First-principles data

[rev-vdW-DF2] hexagonal boron nitride, uniaxially strained by -1% along [11-20]: mean atomic volume = 8.9 Å^3/atom [experimental value: unstrained BN (P63/mmc): volume = 9.04 Å³/atom (diffraction)]
[PBE+D3(BJ)] SnCdSeTe (R3m): formation energy = -0.18 eV/atom
[DFT-PBE] ScTiCN (R3m): DOS near EF (about ±0.2 eV) = 0.111 states/eV per atom
[PET-MAD-S 1.6+D3(BJ) (machine-learned potential)] InB5N5P (Cm): incompressibility = 75 GPa
[DFT-PBE] Cr5Te8 (P-3m1): net spin moment = 1.10 μB/atom [experimental value: CrTe1.6 (alloy, C2/m): saturation moment per atom = 0.9231 μB (saturation magnetization)]
[DFT-PBEsol] ordered CdSe0.5Te0.5 (P3m1), uniaxially strained by -1% along [1-100]: mean atomic volume = 30.8 Å^3/atom
[Stillinger-Weber (force field)] Cd2Zn3Se4Te (Imm2), -3% biaxial strain in the (001) plane: mean atomic volume = 25.0 Å^3/atom
[PBE+D3(BJ)] Cu2OSe (P-4m2): DOS near EF (about ±0.2 eV) = 0.441 states/eV per atom, average band velocity magnitude at EF = 4.597 10⁵ m/s